First-principles data

Task: estimate the GGA-PBEsol result for hcp Cu (P6_3/mmc).
Answer: volume 11.3 Å³/atom
Experimentally, Cu (Fm-3m) has a volume of 11.81 Å³/atom (diffraction).

Q: What does optB88-vdW give for Ni4Mn3Al (Im-3m)?
A: The volume is 12.2 Å³/atom.

Task: estimate the LDA result for Ti2InC MAX phase (at p = 12 GPa).
Answer: volume 13.3 Å³/atom

Task: estimate the PET-OMat-S (machine-learned potential) result for Nb2W2Mo (Cm) (+1.5% equibiaxial strain in (001)).
Answer: volume 17.0 Å³/atom